DFT results

## Cd4HgSSe4 (R3m), +1.6% biaxial strain in the (0001) plane
LDA results
volume: 26.7 Å³ per atom

## Mn3ZnC (Pm-3m)
MS-B86bl results
density of electronic states g(E) within roughly 0.2 eV on either side of the Fermi level: 0.454 states/eV per atom
spin polarisation near the Fermi level: -8.03 %
highest spin magnetic moment among all atomic sites: 3.248 μB
expt.: ordered moment = 1.3 μB (powder, for Mn, 295 K, neutron diffraction)

## MgZn$_{2}$S$_{2}$Te (#44), under uniaxial strain of -0.8% in the [100] direction
PBEsol results
softest optical mode frequency at q = 0 (negative if unstable): 51.61 cm⁻¹
average lattice thermal conductivity at 300 K: 8.145 W/m·K
isotopically pure lattice thermal conductivity κ$_{pure}$ at 300 K, averaged over x, y and z: 8.455 W/m·K

## Ca$_{2}$PdNiZn (#44), under 5 GPa pressure
PBEsol results
remark: without LO-TO splitting
maximum zone-center phonon frequency (no LO-TO splitting): 244 cm⁻¹